Simulation summary

Formula	Symmetry	Case	Theory	Remark	Result	lab value
Sr6CuAg5Zn6	No. 189	-	WC	-	density of states within about 0.4 eV of the Fermi level 0.615 states/eV per atom	-
alpha-lead(II) oxide	No. 129	Ta replacing Pb, 1-in-16 replacement	HSE	-	theoretical widest gap near the Fermi level 1.268 eV; theoretical gap between filled and empty levels 0.000 eV	undoped PbO (α-PbO litharge, tetragonal, P4/nmm): band gap = 1.92 eV
ScCr2Te4	No. 12	-	rev-vdW-DF2	doubtful: it includes the strain energy of another functional's geometry	formation energy -0.46 eV/atom	-
Cd4Zn3S7	No. 44	Se replacing S (site 1 of 7), with 7.14% selenium	HSE	-	lattice constant a 4.012 Å; lattice constant b 4.019 Å; lattice constant c 40.31 Å; mean distance from the doped site to its 4 nearest neighbours 2.543 Å; change in volume per atom 0.999 %	-
Ni2In3	No. 164	Mn replacing In (11-fold site), 1-in-18 replacement	GAM	doubtful: it includes the strain energy of another functional's geometry	substitution energy 0.39 eV	-
Rh5Sn(010)	No. 65	thickness t = 17.4 Å	HSE	-	work function 4.80 eV	-
UBi2O6(11-20)	No. 164	thickness t = 5.8 Å	PBEsol+U	-	ionization energy 6.15 eV	-
delafossite copper gallium oxide	-	-	GGA-PBEsol	-	volume 10.9 Å³/atom	volume = 11.32 Å³/atom (diffraction)
CaLaBi6	No. 123	-	r²SCAN	-	lattice constant a 4.887 Å; lattice constant c 10.42 Å	-
Cd2OSe	I-42d	-	MACE-MPA-0 (machine-learned potential)	-	formation energy -0.85 eV/atom	-
BaH4O2Br2	No. 15	neutral O vacancy, 36-atom supercell, elemental reference states	LDA	doubtful: it includes the strain energy of another functional's geometry	formation energy 4.31 eV	-
FeCo2	No. 11	-	GGA-PBEsol	-	net magnetic moment 0.88 μB/atom	-
double perovskite Ba2FeWO6	No. 225	-	r²SCAN	-	density of states within about 0.4 eV of the Fermi level 0.257 states/eV per atom; spin polarisation near the Fermi level -99.83 %; largest spin moment on one atom 3.809 μB	Ba2FeWO6 (I4/m): ordered moment = 3.49 μB (for Fe, 10 K, neutron powder diffraction)
MgZn3Ge2O8	No. 166	-	GGA-PBEsol	-	static dielectric constant 11.6	-
BaCeN2(11-20)	No. 194	thickness t = 7.3 Å	GGA-PBEsol	-	electron affinity 1.19 eV	-
MnIr4Ga3	No. 139	Fe replacing Mn, 1-in-4 replacement	PBEsol+DMFT	-	largest lasting moment of a d shell in the paramagnet 3.856 μB; largest instantaneous moment of a d shell 3.973 μB	-
Ta3Ru2Al	P4/mmm	neutral Ru vacancy, 24-atom cell	r2SCAN+D3(BJ)	-	density of states within about 0.4 eV of the Fermi level 0.673 states/eV per atom	-
Au5Cu4	I4/mmm	-	r²SCAN	-	formation energy -0.03 eV/atom	-
Pd2NiIn3	No. 123	-	MACE-MPA-0 (machine-learned potential)	-	volume 17.1 Å³/atom	-
Au12Cu3Zn	No. 123	neutral Cu vacancy (site 2 of 2), 32-atom host supercell	r²SCAN	-	mean outward shift of the defect site's first shell of neighbours -0.010 Å; largest shift of a host atom 0.050 Å	-
YZrHCl(11-20)	No. 160	thickness t = 7.0 Å	r²SCAN	-	theoretical smallest direct gap 0.227 eV	-
Au2Ag7Ga2	No. 12	-	GGA-PBEsol	-	bulk modulus 116 GPa	-
Mg3Se2Te	No. 9	As replacing Se (site 1 of 2), 1-in-16 replacement	SOGGA	-	net spin moment of the cell 1 μB; largest spin moment on one atom 0.273 μB	-
BaAuNiSn2	P4/nmm	-	HSE	doubtful	density of states within about 0.2 eV of the Fermi level 0.353 states/eV per atom	-